Crystal & Space group & Case & lab value & Theory & Remark & Result \\
\hline
W$_{5}$Mo & Cmmm, #65 & - & - & DFT (PBEsol) & - & average volume per atom 15.7 Å^3/atom \\
MoC & P4/nmm, #129 & at a pressure of 10 GPa & - & PET-MAD-S 1.6 (machine-learned potential) & - & H − H(NiAs-type) 42.73 meV/atom \\
HfSnS$_{4}$ & Pmmn, #59 & - & - & DFT (PBEsol) & - & orientationally averaged effective hole mass (harmonic average) 0.784 mₑ \\
SnTiO$_{3}$ & Amm2, #38 & at a pressure of 5 GPa & - & r2SCAN meta-GGA & - & average volume per atom 12.1 Å^3/atom \\
TiMnO3 & R3c & - & TiMnO3 (R-3): formation enthalpy = -1355.6 kJ/mol (298 K) & DFT (PBEsol) & not the ground state & ΔH$_{f}$ -2.43 eV per atom \\
CdAs & Fm$\bar{3}$m, #225 & - & - & PET-MAD-S 1.6 (machine-learned potential) & - & average volume per atom 21.9 Å^3/atom \\
InS & P6$_{3}$/mmc, #194 & at the lattice parameters of InSe & unstrained InS (orthorhombic, Pnnm): smallest direct gap = 2.58 eV (single crystal, 10 K, optical absorption) & PBE+D3(BJ) & - & calculated smallest direct gap 0.443 eV \\
ordered AlP$_{0.5}$As$_{0.5}$ & R3m, #160 & biaxially strained by -1% in the (0001) plane & - & DFT (PBEsol) & - & average volume per atom 21.3 Å^3/atom \\